{"formula": "rhombohedral CdIn₂SiO₆", "sg": "No. 148", "xc": "AM05", "volume per atom [Å³ per atom]": 12}
{"formula": "monoclinic SrBiBO₄", "sg": "No. 12", "xc": "DFT-r2SCAN", "volume per atom [Å³ per atom]": 14}
{"formula": "cubic double perovskite Ba₂MgWO₆", "observed": "volume 13.32 Å³/atom (diffraction)", "xc": "DFT-r2SCAN", "volume per atom [Å³ per atom]": 13}
{"formula": "monoclinic ScTaO₄", "sg": "No. 15", "xc": "DFT-PBEsol", "volume per atom [Å³ per atom]": 11}
{"formula": "In2Ga4AsP3BiSb", "sg": "C2", "xc": "MS0", "enthalpy of formation [eV atom⁻¹]": -0.2}
{"formula": "hexagonal Pd₂Si₃", "sg": "No. 194", "case": "under uniaxial strain of +2.4% in the [0001] direction, other dimensions fixed", "xc": "PET-OMat-S (machine-learned potential)", "E_strained − E_unstrained [meV atom⁻¹]": 6.257, "uniaxial stress (+ tensile, − compressive) [GPa]": 5.014}
{"formula": "PdPt5Ag2", "sg": "Immm", "case": "-0.8% uniaxial strain along [001]", "xc": "PET-OMat-S (machine-learned potential)", "volume per atom [Å³ per atom]": 16}
{"formula": "orthorhombic TiAg", "sg": "No. 51", "case": "biaxial ε_∥ = -2.4%, (010) plane", "xc": "DFT-HSE06", "calculated band-gap energy [eV]": 0.0}
{"formula": "Ti2Ni", "sg": "I4/mmm", "case": "+2.4% biaxial strain in the (001) plane, other dimensions held", "xc": "DFT-r2SCAN", "mean nearest-neighbor separation [Å]": 2.647, "distance from titanium to the closest atom in its first coordination shell [Å]": 2.647, "first-shell Ti bond distance (max.) [Å]": 3.320}
{"formula": "BeMg3SeTe3", "sg": "Cm", "xc": "DFT-r2SCAN", "mean interatomic distance between tellurium and its 4 nearest neighbouring atoms [Å]": 2.711}
{"formula": "rhombohedral In₇P₃AsSb₃", "sg": "No. 160", "xc": "PET-MAD-S 1.6+D3(BJ) (machine-learned potential)", "compression modulus [GPa]": 54}
{"formula": "InTeS", "sg": "Cmcm", "case": "at 3 GPa", "xc": "DFT-r2SCAN", "remark": "without LO-TO splitting", "ω_max(Γ) [cm⁻¹]": 259}
{"formula": "W3N2", "sg": "R-3c", "xc": "DFT-r2SCAN", "300 K lattice-scattering resistivity in the basal plane [μΩ·cm]": 87.14, "phonon-limited resistivity along the c axis at 300 K [μΩ·cm]": 114.9, "total EPC strength λ": 1.334, "average distance an electron travels between collisions at 300 K [nm]": 1.807}
{"formula": "cubic NaGaH₄", "sg": "No. 216", "xc": "PBEsol+D3(BJ)", "calculated lowest direct band-gap energy E_dir [eV]": 4.384}
{"formula": "orthorhombic Hf₂TiZr₆Ag₃", "sg": "No. 65", "case": "+3% (001) biaxial strain, out-of-plane dimension fixed", "xc": "DFT-HSE06", "electronic DOS in a window of about ±0.4 eV centered on the Fermi energy [states/eV per atom]": 0.732, "E_strained − E_unstrained [meV atom⁻¹]": 24.51, "mean in-plane stress (negative in compression) [GPa]": 5.914}
{"formula": "ScHf3Zr2", "sg": "P-62m", "xc": "PET-OMat-S (machine-learned potential)", "C44 [GPa]": 48.57, "ν_H": 0.254, "longitudinal sound speed in the polycrystalline material [km/s]": 4.266, "polycrystalline shear wave velocity [km/s]": 2.451, "Debye characteristic temperature from elastic data [K]": 285.8}